DFT-PBEsol gives Cd substituting for Cu in Cu2NiTi3S8 (R-3m) (1 in 4) a DOS near EF (about ±0.4 eV) of 0.482 states/eV per atom, a spin polarisation in the vicinity of the Fermi level of 1.52 %, a total spin magnetic moment of the cell of 1.591 μB and a max. atomic spin moment ms of 0.547 μB.

DFT (LDA) predicts that the point defect Cu_Rh in Al4RhRu3 (Im-3m, No. 229) (1 out of 4) has a DOS near EF (about ±0.4 eV) of 0.622 states/eV per atom.

DFT-PBE gives ordered Cu2Sb0.5As0.5 (P4mm, No. 99) a DOS near EF (about ±0.4 eV) of 0.291 states/eV per atom.

DFT (LDA) gives WNbC2 (P4/mmm, No. 123) a DOS near EF (about ±0.4 eV) of 0.406 states/eV per atom.

LAK predicts that ordered Hf0.2Ti0.8N (R-3m, No. 166) has a DOS near EF (about ±0.4 eV) of 0.396 states/eV per atom.

DFT-r2SCAN predicts that the point defect Au_Pt (next to 4 Fe, 4 Ni and 4 Pt) in Ni2PdPt3Fe2 (Cmmm, No. 65) (16.7% Au substitution) has a DOS near EF (about ±0.4 eV) of 0.672 states/eV per atom, a spin polarisation in the vicinity of the Fermi level of -60.54 %, a total spin magnetic moment of the cell of 19.9 μB and a max. atomic spin moment ms of 3.489 μB.

DFT-PBEsol gives thorium hexaboride (Pm-3m, No. 221) a DOS near EF (about ±0.4 eV) of 0.251 states/eV per atom.

DFT-PBEsol gives the neutral point defect V_Ca in 3R-calcium disilicide (R-3m, No. 166) (48-atom simulation cell, -1.2% equibiaxial strain parallel to (0001)) a DOS near EF (about ±0.4 eV) of 0.190 states/eV per atom.

DFT-PBEsol gives the neutral point defect Ni_Th (18-fold site) in Ni17Th2 (P63/mmc, No. 194) (supercell of 38 atoms) a DOS near EF (about ±0.4 eV) of 1.499 states/eV per atom, a spin polarisation in the vicinity of the Fermi level of -43.01 %, a total spin magnetic moment of the cell of 13.55 μB and a max. atomic spin moment ms of 0.598 μB.

LAK gives the neutral point defect V_Si (next to 1 Ge, 3 Mo, 2 Nb and 4 Si) in ordered NbMoGe1.5Si2.5 (Amm2, No. 38) (supercell of 36 atoms) a DOS near EF (about ±0.4 eV) of 0.369 states/eV per atom.

DFT-PBEsol predicts that the point defect Pd_Ru in Al4NiCoRu2 (R-3m, No. 166) (1 out of 8) has a DOS near EF (about ±0.4 eV) of 0.290 states/eV per atom.

TPSS predicts that ordered W0.5Mo0.5GeSi (P4mm, No. 99) has a DOS near EF (about ±0.4 eV) of 0.182 states/eV per atom.

DFT-PBEsol predicts that ZnCuBe4 (F-43m, No. 216) has a DOS near EF (about ±0.4 eV) of 0.158 states/eV per atom.

DFT-PBE predicts that the neutral point defect Si_Mo in ordered W0.5Mo0.5Si2 (P4/mmm, No. 123) (supercell of 24 atoms) has a DOS near EF (about ±0.4 eV) of 0.282 states/eV per atom.

PBE+D3(BJ) gives the point defect Ga_Si in alpha-ThSi2-type lanthanum disilicide (1 out of 20) a DOS near EF (about ±0.4 eV) of 0.425 states/eV per atom.

DFT-PBE gives the point defect P_Si in PbSiGe2 (Pmm2, No. 25) (25% P substitution) a DOS near EF (about ±0.4 eV) of 0.179 states/eV per atom.

DFT-r2SCAN predicts that the point defect In_Sn (site 2 of 4) in Sn2Ge2C (Cm, No. 8) (25% In substitution) has a DOS near EF (about ±0.4 eV) of 0.116 states/eV per atom.

DFT-PBEsol gives the point defect N_O (next to 2 Ru and 1 Ti) in RuTiO4 (Cmmm, No. 65) (12.5% N substitution) a DOS near EF (about ±0.4 eV) of 0.323 states/eV per atom.

DFT (LDA) predicts that Cd substituting for Mg (next to 2 Cu and 10 Mg) in Mg6CuSb (Amm2) (16.7% Cd) has a DOS near EF (about ±0.4 eV) of 0.334 states/eV per atom.

PBE+rVV10L predicts that ordered AgAsS1.5Te0.5Se (Cm, No. 8) has a DOS near EF (about ±0.4 eV) of 0.296 states/eV per atom.

DFT-r2SCAN gives IrRhPt2O8 (Pmmm) a DOS near EF (about ±0.4 eV) of 0.466 states/eV per atom.

DFT-PBE predicts that the neutral point defect H_i in hcp rhodium (supercell of 36 atoms) has a DOS near EF (about ±0.4 eV) of 1.680 states/eV per atom.

DFT-r2SCAN predicts that Ta5Zr2C7 (C2/m, No. 12) has a DOS near EF (about ±0.4 eV) of 0.273 states/eV per atom.

rev-vdW-DF2 predicts that the neutral point defect V_Pd in palladium silicide (I4/mmm, No. 139) (24-atom simulation cell, +1.5% equibiaxial strain parallel to (001)) has a DOS near EF (about ±0.4 eV) of 0.432 states/eV per atom.

optB88-vdW predicts that TiWSi2 (P-6m2, No. 187) has a DOS near EF (about ±0.4 eV) of 0.529 states/eV per atom.

DFT-PBEsol predicts that NiCa2H4 (Cmmm, No. 65) has a DOS near EF (about ±0.4 eV) of 0.297 states/eV per atom.

DFT-PBEsol gives the neutral point defect V_Mo in AlPtMo6 (Pm-3, No. 200) (supercell of 32 atoms) a DOS near EF (about ±0.4 eV) of 0.754 states/eV per atom.

DFT (LDA) predicts that cobalt (Im-3m, No. 229) has a DOS near EF (about ±0.4 eV) of 1.492 states/eV per atom, a spin polarisation in the vicinity of the Fermi level of -80.40 % and a max. atomic spin moment ms of 1.787 μB. Experimentally, Co (Im-3m) has an ordered moment of 1.7 μB (film, for Co).

DFT-PBEsol gives a neutral Re-on-Ga antisite in Re2Ni4GaAl (C2/m) (32-atom cell) a DOS near EF (about ±0.4 eV) of 1.058 states/eV per atom.

revPBE predicts that rock-salt tin antimonide has a DOS near EF (about ±0.4 eV) of 0.440 states/eV per atom.

DFT-PBE predicts that the neutral point defect V_Br in Cs4PBr (R-3m, No. 166) (supercell of 24 atoms) has a DOS near EF (about ±0.4 eV) of 0.332 states/eV per atom.

DFT (LDA) predicts that P substituting for C in Zr5C2N3 (R-3m) (16.7% P) (remark: doubtful: differences from other cells or methods may come from unequal k-meshes, smearings or other settings) has a DOS near EF (about ±0.4 eV) of 0.281 states/eV per atom.